crystal & symmetry & system & theory & remark & result & expt. \\
\hline
3R-TaS2 & R3m & +1% biaxial strain in the (0001) plane & HSE06+D3(BJ) & - & calculated VBM–CBM gap 0.00 eV & - \\
Ca3SiO & Pnma, No. 62 & - & LC-ωPBE & - & calculated lowest direct band-gap energy E_dir 4.652 eV & band gap = 0.87 eV (powder, diffuse reflectance) \\
barium copper arsenide BaCu4As2 & R-3m, No. 166 & +0.8% biaxial strain in the (0001) plane & DFT (LDA) & - & DOS near E_F (about ±0.2 eV) 0.230 states/eV per atom & - \\
ordered GeS0.25Te0.75 & R3m, No. 160 & - & DFT (r2SCAN) & - & elastic constant C33 33.20 GPa; elastic constant C44 33.36 GPa; VRH Poisson's ratio 0.237; v_L (polycrystal) 3.445 km s⁻¹; polycrystalline shear wave velocity 2.023 km s⁻¹; θ_D^el 223.8 K & - \\
ordered PbS0.6Se0.2Te0.2 & R3m, No. 160 & - & DFT (PBEsol) & - & formation energy -0.50 eV/atom & - \\
YZr2Co4Zn & R-3m & - & MACE-MPA-0 (machine-learned potential) & doubtful: it relaxed to a cell whose proportions differ from the given one's by over 8% & cell volume per atom 16.0 Å3/atom & - \\
Li8SnGeO8 & Amm2 & - & G0W0+BSE & - & binding energy E_b of the lowest-energy direct exciton 1.052 eV; lowest bright exciton energy 5.040 eV; strong-absorption onset (α = 10 μm⁻¹) 4.915 eV; 589 nm reflectivity 7.847 %; refractive index n (λ = 589 nm) 1.778 & - \\
Cu6GeWSe8 & F-43m, No. 216 & - & DFT (r2SCAN) & doubtful: the gap is so narrow that the bands may be inverted & m_e* 0.09 mₑ & - \\
lanthanum copper hafnium sulfide La3CuHfS7 & P63, No. 173 & - & PET-OMat-S (machine-learned potential) & doubtful: it relaxed to a cell whose proportions differ from the given one's by over 8% & arithmetic mean of the Voigt and Reuss shear moduli 16.61 GPa; Young's modulus E in the Hill approximation 45.06 GPa; elastic constant C11 80.81 GPa; elastic constant C12 34.95 GPa; elastic constant C13 45.45 GPa; elastic constant C33 59.57 GPa & - \\
tantalum chromium aluminum carbide Ta3CrAl2C2 & P3m1, No. 156 & - & DFT (PBEsol) & - & cell volume per atom 13.3 Å3/atom & - \\
ordered Mg0.5Zn0.5Bi2Se4 & R3m, No. 160 & - & DFT (PBEsol) & - & formation energy -0.42 eV/atom & - \\
intermetallic Co2AgAl & P4/mmm, No. 123 & - & DFT (PBEsol) & without LO-TO splitting & highest Γ-point phonon frequency 305 cm-1 & - \\
C5H8Te3 & C2/c & - & DFT (LDA) & - & hole eff. mass (directional harmonic avg.) 1.405 mₑ & - \\
strontium cobalt nickel phosphide SrCoNiP2 & F222, No. 22 & F222 order & DFT (PBEsol) & - & formation energy -0.86 eV/atom & - \\
magnesium hafnium nitride MgHfN2 & P3m1, No. 156 & -1.5% biaxial strain in the (11-20) plane & r²SCANh & - & calculated VBM–CBM gap 3.46 eV & - \\
L12 AgCu3 & - & - & RPA@r²SCAN & doubtful: it includes the strain energy of another functional's geometry & formation energy 0.08 eV/atom & - \\
Ba2HgSe2F2 & P-4m2 & - & MS0 & - & hole eff. mass (directional harmonic avg.) 0.681 mₑ & - \\
La6GdSe8 & Fm-3m & - & DFT (PBEsol) & - & spin polarization near the Fermi level -39.58 %; arithmetic mean of the Voigt and Reuss shear moduli 34.30 GPa; Young's modulus E in the Hill approximation 87.56 GPa; elastic constant C11 161.8 GPa; elastic constant C12 16.94 GPa; elastic constant C44 19.70 GPa & - \\
TiSn3S6Se2 & C2 & at 1.5 GPa & mBJ & - & calculated VBM–CBM gap 0.82 eV & - \\
intermetallic MoCo4Al5 & P4/mmm, No. 123 & - & hybrid DFT (HSE06) & - & softest optical mode frequency at q = 0 (negative if unstable) 103.0 cm-1 & - \\
intermetallic Y2Zr2Rh3 & R-3m, No. 166 & +0.5% biaxial strain in the (0001) plane & DFT (r2SCAN) & - & unit cell dimension a 4.619 angstrom; c-axis length 24.30 angstrom; mass per unit volume 7.421 g/cm³; mean nearest-neighbor separation 2.829 angstrom; smallest first-neighbour distance of rhodium 2.769 angstrom; distance from rhodium to the furthest atom in its first coordination sphere 3.326 angstrom & - \\
WO3 & R-3c & - & GW (G₀W₀@HSE06) & - & calculated VBM–CBM gap 1.92 eV & WO3 (γ, monoclinic I): band gap = 2.6 eV (298 K) \\
Nb4Ga2BC & P-3m1, No. 164 & - & DFT (r2SCAN) & - & DOS near E_F (about ±0.4 eV) 0.347 states/eV per atom; energy relative to the P-31m ordering 14.46 meV/atom & - \\
ordered CdSe0.8Te0.2 & R3m, No. 160 & - & DFT (PBEsol) & - & formation energy -0.51 eV/atom & - \\